Computed values

In the lab, CuScO2 (R-3m) shows an optical gap of 3.88 eV (3-layer polytype, powder, UV-vis absorption spectra). With r2SCAN, we obtain for 3R-copper scandium oxide a calculated minimum direct band gap of 2.47 eV.

With HSE06, we obtain for rhombohedral AlSi<sub>2</sub>C<sub>2</sub>N in R3m, No. 160 a calculated minimum direct band gap of 4.69 eV.